Relaxed structures from a DFT study of Mn on In's site in InP (F-43m)

They can include metastable forms and reference structures, such as a clean host or a free molecule. Learned potentials proposed many of the starting structures, and made any amorphous part.

A periodic cell (In26MnP27, charge +1, net moment 3 μB), relaxed in DD-RSH-CAM:
54
Lattice="-8.8286 0 8.8286 0 8.8286 8.8286 -8.8286 8.8286 0" pbc="T T T"
In -2.953 0.026 2.949
In -0.005 2.923 2.929
In -5.891 2.96 2.938
In -8.831 5.913 2.947
P -4.414 4.414 4.414
P -7.347 7.355 4.419
P -10.297 10.297 4.427
In -5.881 0.026 5.877
In -2.94 2.963 5.889
In -11.766 5.888 5.892
In -5.888 5.883 5.89
In -8.822 8.829 5.893
In -5.891 11.78 5.892
P -4.42 7.363 7.348
P -7.365 4.393 7.354
P -10.293 7.349 7.362
P -13.229 10.295 7.361
P -7.362 10.305 7.363
P -10.296 13.26 7.361
In -5.901 2.924 8.816
In -14.711 5.913 8.828
In -8.829 5.875 8.829
In -2.941 5.922 8.818
In -11.763 8.827 8.835
In -5.893 8.831 8.827
In -8.824 11.795 8.832
Mn -8.825 17.634 8.83
P -10.3 4.392 10.296
P -13.238 7.356 10.31
P -7.364 7.35 10.296
P -16.205 10.236 10.281
P -10.294 10.306 10.294
P -4.422 10.299 10.296
P -13.244 13.232 10.294
P -7.354 13.264 10.302
P -10.292 16.217 10.304
In -11.767 5.884 11.769
In -5.894 5.887 11.76
In -14.709 8.847 11.778
In -8.832 8.833 11.765
In -11.763 11.779 11.768
P -10.307 7.36 13.239
P -13.24 10.31 13.245
P -7.361 10.301 13.236
P -16.191 13.235 13.24
P -10.296 13.236 13.247
P -13.244 16.17 13.242
In -8.832 5.92 14.715
In -11.764 8.857 14.72
In -8.849 11.745 14.73
P -10.266 10.231 16.222
P -13.238 13.234 16.189
P -16.181 16.216 16.195
In -11.756 11.748 17.644

A periodic cell (In26MnP27, charge +4, net moment 2 μB), relaxed in DD-RSH-CAM with forces of up to 0.16 eV/Å left:
54
Lattice="-8.8286 0 8.8286 0 8.8286 8.8286 -8.8286 8.8286 0" pbc="T T T"
In -5.87 5.877 0.027
In -2.947 0.032 2.948
In -0.016 2.942 2.929
In -5.884 2.968 2.948
In -8.809 5.878 2.953
P -4.41 4.428 4.419
P -7.358 7.361 4.413
P -10.302 10.302 4.415
In -5.878 0.033 5.885
In -8.831 2.938 5.903
In -2.944 2.963 5.877
In -11.763 5.881 5.893
In -5.892 5.915 5.88
In -0.035 5.883 5.878
In -8.842 8.853 5.884
In -5.898 11.784 5.887
P -7.357 4.418 7.357
P -10.296 7.341 7.358
P -4.412 7.369 7.358
P -13.23 10.303 7.351
P -7.36 10.282 7.361
P -10.301 13.226 7.358
In -11.758 2.94 8.83
In -5.891 2.945 8.8
In -8.83 5.902 8.829
In -2.955 5.882 8.792
In -11.767 8.852 8.815
In -5.896 8.853 8.836
In -8.832 11.786 8.826
Mn -8.816 17.604 8.841
P -10.3 4.416 10.302
P -7.353 7.341 10.305
P -13.235 7.361 10.301
P -16.216 10.272 10.259
P -10.293 10.281 10.3
P -4.417 10.305 10.303
P -13.245 13.229 10.301
P -7.357 13.226 10.302
P -10.293 16.166 10.299
In -11.772 5.914 11.769
In -5.895 5.88 11.765
In -14.729 8.862 11.754
In -8.821 8.851 11.766
In -11.767 11.784 11.76
P -13.243 10.298 13.242
P -7.356 10.303 13.246
P -16.188 13.231 13.245
P -13.243 16.154 13.244
P -10.301 7.37 13.254
P -10.299 13.222 13.251
In -11.761 8.886 14.728
P -13.238 13.222 16.188
P -16.18 16.165 16.199
P -10.242 10.256 16.25
